DFT results

Zr2PtGeSi (C2/m) by PET-OMat-S (machine-learned potential) => volume 17.7 Å³/atom
MnNiP (#129) by PBEsol => volume 11.0 Å³/atom
Al2GaPN2 (#5) by PBEsol => volume 11.3 Å³/atom
Sc3PTe (P21/m) by PET-MAD-S 1.6 (machine-learned potential) => volume 21.7 Å³/atom
CeIr2Sn2 (#129) by r2SCAN (remark: doubtful) => volume 21.6 Å³/atom; vs experimental value: volume = 20.33 Å³/atom (diffraction)
BaAuBiSe3 (#11) by PET-MAD-S 1.6 (machine-learned potential) => volume 29.6 Å³/atom
bismuth oxyselenide (#15) by MACE-MPA-0 (machine-learned potential) => volume 20.5 Å³/atom; vs experimental value: Bi2O2Se (I4/mmm): volume = 18.49 Å³/atom (diffraction)
HfZrTiS3Se3 (#146) by HSE06+D3 => volume 23.1 Å³/atom
PtCu2 (#164) by PET-OMat-S (machine-learned potential) => volume 13.3 Å³/atom
AlB2-type hafnium diboride by r2SCAN => volume 9.9 Å³/atom; vs experimental value: volume = 9.90 Å³/atom (diffraction)
Zr3SnO8 (#121) by PBEsol => volume 11.2 Å³/atom
Mg2Sc6O (#225) by MACE-MPA-0 (machine-learned potential) => volume 21.1 Å³/atom
YAgS2 (#5) by HSE06 => volume 22.3 Å³/atom
TaW3Mo4 (#71) by r2SCAN => volume 16.0 Å³/atom
Sc3BiSe4S2 (#11) by PET-OMat-S (machine-learned potential) => volume 23.3 Å³/atom
chalcopyrite CuGaS2 (I-42d) by r2SCAN => volume 18.6 Å³/atom; vs experimental value: volume = 18.75 Å³/atom (diffraction)